Computed values

compound; symmetry; functional; result; measured
SrAl4O7 (strontium dialuminate); Pmn21; r²SCAN; incompressibility 44 GPa; -
Cu1 H1 Li1 O5 S1; P21/m; r2SCAN+U; "magnitude of e²qQ/h at the Cu site 88.0 MHz; highest ν_NQR(Cu) 45.6 MHz; main component Vzz of the EFG tensor at H 4.15 ×10²¹ V/m²; hydrogen electric field gradient (EFG) asymmetry parameter 0.01; magnitude of e²qQ/h at the H site 0.286 MHz; highest ν_NQR(H) 0.216 MHz"; -
Ge2 P4 Sr3; P21/c; r2SCAN+rVV10; "per-atom electron population of the occupied Ge(4s) states 1.3; mean energy of the filled germanium 4s states measured from the valence band edge -9.30 eV; per-atom electron population of the occupied Ge(4p) states 2.5; per-atom electron population of the occupied P(3p) states 4.3; mean energy of the filled phosphorus 3p states measured from the valence band edge -1.89 eV"; -
K1 Te6 Zr2; Amm2; r2SCAN+rVV10; density of states at the Fermi level with spin-orbit coupling 0.14 per eV per atom; -
Ru1 Sc2 Zr1; Immm; r²SCAN; "Drude plasma frequency 3.98 eV; RMS Fermi velocity 4.33 ×10⁵ m/s; product of electrical resistivity ρ and carrier mean free path λ 14.0 ×10⁻¹⁶ Ω m²; minimum plasma energy ħω_p 3.57 eV; plasma frequency along the direction where it is highest 4.21 eV; resistivity–mean free path product along the best axis 11.8 ×10⁻¹⁶ Ω m²"; -
F4 K1 Li1 Sn1; P21/m; r2SCAN shifted to the HSE06 gap; "direct absorption onset at α = 1 μm⁻¹ 4.22 eV; calculated optical absorption onset relative to Eg 0.29 eV; direct absorption onset at α = 10 μm⁻¹ 4.26 eV; coefficient of direct absorption for 589 nm light 0.00 per μm; ideal solar cell efficiency for a 0.5 μm thick absorber with direct absorption only 0.0 %"; -
ordered Mg0.5Zn0.5SnAs2; I-4; r2SCAN+rVV10; "mean Mg Bader volume 7.1 Å3; mean Zn Bader volume 16.3 Å3; mean Sn Bader volume 24.8 Å3; mean As Bader volume 34.0 Å3"; -
As2 N1 S1 Sr6; P21/c; r2SCAN+rVV10; "NN Sr–N separation 2.57 Å; NN Sr–S separation 2.90 Å; NN Sr–As separation 3.13 Å"; -
Cs3GdSb2O6; P-3m1; r²SCAN; "energy above the ground-state hull 0.0 meV atom⁻¹; cohesive energy 4.46 eV atom⁻¹; crystallographic density Dx 5.49 g/cm3; E_form (SOC) -2.104 eV atom⁻¹"; -
Al3 Pd2 Rh1; P-3m1; r²SCAN; "average Rh Bader charge -2.23 e; average Pd Bader charge -1.75 e; average Al Bader charge 1.91 e"; -
Bi4 Br2 O5; P21; r²SCAN; cell volume per atom 20.5 Å3/atom; volume 19.79 Å³/atom (diffraction)
YGa3; R-3m; r²SCAN; "average Y Bader charge 1.54 e; average Ga Bader charge -0.51 e"; -
K5CmMo4O16; P2/m; r²SCAN; site-projected magnetic moment of curium 6.41 μ_B; -
Ge1 Rb2 S3; C2/m; r2SCAN+rVV10; "average Rb Bader charge 0.83 e; average Ge Bader charge 1.41 e; average S Bader charge -1.02 e"; -
Ta2Fe; P-3m1; r²SCAN; "average Ta Bader charge 0.34 e; average Fe Bader charge -0.67 e"; -
Fe1 O6 Sn2 Zn1; P1; r2SCAN+U; effective hole mass along a direction 20 degrees from the crystallographic b axis 32 m_e; -
ScCu; Pnma; r²SCAN; "average Sc Bader charge 1.49 e; average Cu Bader charge -1.49 e"; -
Ga1 Hf2 Ru3; P4/mmm; r²SCAN; average imaginary part of the interband relative permittivity (800–2500 nm) 10; -
Au1 Pd1 Sr1 Zn1; R3m; r²SCAN; Fermi-level density of states 0.32 per eV per atom; -
K1 Np3 O9; P1; r2SCAN+U; maximum integrated spin magnetization within an atomic sphere 1.78 μ_B; -
Ca1 F6 In1 Rb1; Imma; r²SCAN; formation energy from the elements -3.30 eV atom⁻¹; -
Ni4 Ta2 Zn3; P-3m1; r²SCAN; "ε1 at 633 nm 10; imaginary part of the dielectric function at 633 nm 23"; -
As2 Pd1 Sn4; C2/m; r2SCAN+rVV10; bulk resistivity times mean free path along the axis where the product is largest 138 ×10⁻¹⁶ Ω m²; -
Ag3 F7 Zn1; Cm; r²SCAN; "per-atom electron population of the occupied Ag(4d) states 9.5; mean energy of the filled silver 4d states measured from the valence band edge -2.07 eV; per-atom electron population of the occupied Zn(3d) states 10; mean energy of the filled zinc 3d states measured from the valence band edge -4.17 eV; per-atom electron population of the occupied F(2p) states 5.7; mean energy of the filled fluorine 2p states measured from the valence band edge -3.79 eV"; -
LaMg2Ni2; C2/m; r²SCAN; "mean La Bader volume 24.6 Å3; mean Mg Bader volume 12.2 Å3; mean Ni Bader volume 26.5 Å3"; -
Ag1 Br4 Cs5; I4/mmm; r2SCAN+rVV10 shifted to the HSE06 gap; "ordinary refractive index at 589 nm 1.99; RI at 589 nm (along c) 1.88"; -
Ag2 O5 Se1; Pnnm; r²SCAN; "rate of change of the band gap with pressure 0.1 meV/GPa; calculated derivative of the band gap with respect to ln V 0.00 eV; calculated logarithmic volume derivative of the minimum direct bandgap -0.25 eV; slope of ln(magnetic moment) vs. ln(volume) -1.41; B 37.3 GPa"; -
Co1 S6 Ta3; P6322; r²SCAN; "single-crystal elastic constant C11 231 GPa; single-crystal elastic constant C12 64.0 GPa; single-crystal elastic constant C13 34.9 GPa; single-crystal elastic constant C33 131 GPa; single-crystal elastic constant C44 52.3 GPa"; -
ZrGaSi; Cmcm; r²SCAN; "unscreened free-carrier plasma energy ħω_p 4.76 eV; minimum principal-axis bare plasma energy ħω_p,min 3.87 eV; position of the lowest plasmon resonance 17.06 eV; percentage of solar radiation absorbed by an opaque slab 46 %; luminous transmittance T_lum for a 10 nm thin film 20 %; hyperbolic bandwidth 0.00 eV"; -
Gd1 Ge1 Sn1; Cmcm; r²SCAN; "per-atom electron population of the occupied Sn(5p) states 2.6; mean energy of the filled tin 5p states measured from the Fermi level -2.58 eV; per-atom electron population of the occupied Ge(4s) states 1.4; mean energy of the filled germanium 4s states measured from the Fermi level -8.27 eV; per-atom electron population of the occupied Ge(4p) states 2.7; mean energy of the filled germanium 4p states measured from the Fermi level -2.50 eV"; -
Co1 Ge2 O6 Zn1; P21/c; r2SCAN+U; formation energy from the elements -1.75 eV atom⁻¹; -
Au3 Ba6 Cu1; P21/m; r²SCAN; "NN Cu–Au separation 2.78 Å; shortest Au–Au distance 3.01 Å; NN Ba–Au separation 3.24 Å; NN Ba–Cu separation 3.29 Å"; -